DFT results

Ag2GeTe3 (Imm2, No. 44), (010)-oriented surface; r²SCAN; adsorption energy of H by r2SCAN 0.47 eV; adsorption energy of CH3 by r2SCAN 0.95 eV; adsorption energy of H less that of CH3 by r2SCAN -0.47 eV
PrZr6Sb7O24 (P1, No. 1); HSE06 (remark: 4f levels left out); computed least direct gap 3.85 eV; computed band gap with spin-orbit coupling 3.75 eV
Ca5MnO6 (C2/m, No. 12); r²SCAN; elongation of the equilibrium shape 1.01; flatness of the equilibrium shape 1; share of the equilibrium shape on its main form of face 67 %; mean surface energy of the equilibrium shape 0.75 J/m²; formation energy of a 5 nm particle -2.882 eV per atom; sphericity of the equilibrium shape 0.81
RuSeS (P213, No. 198); r²SCAN; volume 16.3 Å³ per atom
Zr2B (I4/mcm, No. 140); r²SCAN; shear modulus 51 GPa; Young's modulus 136 GPa
Na2BaSnS4 (I-42m, No. 121); HSE06; computed least direct gap 3.68 eV; computed band gap with spin-orbit coupling 3.63 eV; density 3.34 g/cm³; energy above competing phases -14 meV/atom [observed: Na2BaSnS4 (I-42d): band gap = 3.27 eV (powder); Na2BaSnS4 (tetragonal, I-42d): density = 3.498 g/cm³ (single crystal, calculated from X-ray cell)]
Nb2Mn3Co (P63/mmc, No. 194), (10-12)-oriented surface; r²SCAN; work function 3.82 eV
cubic perovskite BaZrO3; r²SCAN; density 6.18 g/cm³; energy above competing phases -52 meV/atom; cohesive energy 6.85 eV/atom [observed: density = 6.23 g/cm³ (cubic perovskite, theoretical density)]
orthorhombic perovskite CaTiO3; HSE06+D3; volume 10.8 Å³ per atom [observed: volume = 11.18 Å³/atom (diffraction)]
SrBi2O6 (P-31m), (0001) surface; band alignment (HSE06, as a correction to r²SCAN+rVV10) (remark: about 1.9 eV less on a face of like energy); barrier for electrons from rutile TiO2 by HSE06 at the most stable face 1.17 eV
Heusler-type Mn3Si, (110)-oriented surface; RPBE (remark: on (110), next to Mn); barrier to splitting gaseous N2 in RPBE 0.75 eV; transition-state energy for splitting N2 in RPBE 0.755 eV
AgCuZnSiTe4 (Pc), (010) surface; r²SCAN (remark: on (010), next to Te and Zn); barrier to splitting gaseous H2 in r2SCAN 1.473 eV; transition-state energy for splitting H2 in r2SCAN 1.47 eV; energy of H2's fragments side by side in r2SCAN 1.15 eV
Ca2RhZn (P21/m, No. 11); r²SCAN; shear modulus 23 GPa; Young's modulus 59 GPa
FeCo3B4 (Pm, No. 6); r²SCAN; density 7.46 g/cm³; energy above competing phases 26 meV/atom; cohesive energy 5.68 eV/atom; states at Fermi level 0.28 per eV per atom
Cs2Na2Bi (R-3m), (0001) surface; r²SCAN+rVV10; work function 2.29 eV
CaCe2P3 (P-3m1, No. 164); r²SCAN (remark: the magnetic order is undecided); largest atomic moment 0.55 μB; magnetisation 0.08 T; size of the spin polarisation at Fermi level 100 %; lead of parallel spins over the best other order 0.0 meV per magnetic atom